Simulation summary

A15 SnTa3, under uniaxial strain of +2% in the [111] direction by DFT-r2SCAN → cell volume per atom 19 Å³ per atom; vs lab value: unstrained SnTa3 (Pm-3n): volume 18.36 Å³/atom (diffraction)
ScNiCr2O6 (R3) by DFT-r2SCAN (remark: not the ground state) → magnetic moment 0.7 μB/atom
selenium (C2/c), P = 2 GPa by TASK → electron band mass 0.27 m_e
PbB2Te4 (I422) by DFT-r2SCAN (remark: without LO-TO splitting) → highest optical phonon frequency at Γ 637 cm⁻¹
H4CdO2F2 (C2/m) by r2SCAN+rVV10 → computed bandgap energy 4.4 eV
Sr4PBr5 (C2/m) by BLYP → ΔEf -2.2 eV per atom
NiPd4Co5 (P3m1), under uniaxial strain of -2% in the [1-100] direction by DFT-PBEsol → lattice parameter a 2.580 Å, c-axis length 20.86 Å, mass per unit volume 10.61 g/cm³, average nearest-neighbor distance 2.496 Å, min. Ni–1NN distance 2.428 Å, distance from Ni to its farthest first-shell neighbor 2.636 Å
PbSnMo6 (P4/mmm) by rMS-RPBEl → computed bandgap energy 0.0 eV